Formula; Space group; Case; observed; Theory; Remark; Result
CaTiSeO6; P312; -; -; r2SCAN; -; volume 12 Å³/atom
TiMo2TaSi4; Pmm2; +2.4% biaxial strain parallel to (100); -; LAK; -; density of states within about 0.2 eV of the Fermi level 0.419 states/eV per atom
LiBi3O8; C2/m; -; -; PBEsol; -; volume 14 Å³/atom
Ir5NiSe8; F-43m; -; -; MACE-MPA-0 (machine-learned potential); -; "longitudinal speed of sound in a polycrystal 4.171 km/s; transverse speed of sound in a polycrystal 2.034 km/s; elastic Debye temperature 250.6 K"
In7P3As3Sb; Imm2; -; -; HSE06; -; calculated smallest direct gap 0.517 eV
SrPdPt2O6; Cmmm; -; -; MACE-MPA-0 (machine-learned potential); -; formation energy -1.2 eV/atom
C10H2CuF12O4; P-1; -; a = 5.428, b = 5.849 Å (100 K, crystal structure analysis, on the paper's own axes); r2SCAN+D3(BJ); doubtful: two programs disagree under rVV10; "lattice constant a 5.294 Å; lattice constant b 5.762 Å"
Y2PtPd3; R-3m; -; -; MACE-MPA-0 (machine-learned potential); without LO-TO splitting; highest zone-center phonon 240 cm-1
PtSi2O4; P21/c; -; -; evGW@r2SCAN; -; "calculated smallest direct gap 3.282 eV; median energy of the optical transitions 9.915 eV"
B2PSb; P3m1; -; -; r2SCAN; -; formation energy 0.1 eV/atom
Cd4GeSiO8; P2/m; +2.4% biaxial strain parallel to (010); -; LDA; -; hole mass (harmonic mean over directions) 1.623 m_e
In7GaSe4S4; P3m1; +3% biaxial strain in the (0001) plane, other dimensions held; -; HSE06+D3(BJ); -; calculated band gap 1.0 eV
ZrIrNiSn; R3m; [11-20] axis strained uniaxially by +2.4%; -; r2SCAN; -; volume 17 Å³/atom
MnSbS2Br; C2/m; -; volume 23.38 Å³/atom (diffraction); PBEsol; -; volume 22 Å³/atom
GaBr2I; C2/m; under an applied pressure of 2 GPa; -; HSE06+D3(BJ); -; calculated band gap 3.8 eV
YZnAl; P63/mmc; -; -; PET-OMat-S (machine-learned potential); -; formation energy -0.5 eV/atom
PtNi4; I4/m; +0.8% biaxial strain parallel to (001); -; MACE-MPA-0 (machine-learned potential); -; "energy relative to the unstrained cell 1.103 meV/atom; mean in-plane stress, positive in tension 1.800 GPa"
RhCo2Ni9; P4/mmm; -; -; MACE-MPA-0 (machine-learned potential); -; lowest optical phonon at the zone centre (negative if imaginary) 104.7 cm⁻¹
VWFe4; F-43m; -; -; WC; doubtful; calculated band gap 0.0 eV
NbNi4; R-3m; -; -; LDA; doubtful: it includes the strain energy of another functional's geometry; formation energy 0.2 eV/atom
Ba3SrMg2Si4O14; Cm; +1% uniaxial strain along [010]; -; HSE06; -; "calculated smallest direct gap 6.383 eV; energy relative to the unstrained cell 0.545 meV/atom; uniaxial stress, positive in tension 1.331 GPa"
C4H21NO6; P21/m; under an applied pressure of 0.5 GPa; -; r2SCAN+D4; doubtful; hole mass (harmonic mean over directions) 4.514 m_e
Co2AgNi5; P2; +0.75% biaxial strain parallel to (001); -; PBEsol; -; volume 11 Å³/atom
Ag2ZnAl2S5; Cm; -; -; PET-MAD-S 1.6 (machine-learned potential); -; bulk modulus 66 GPa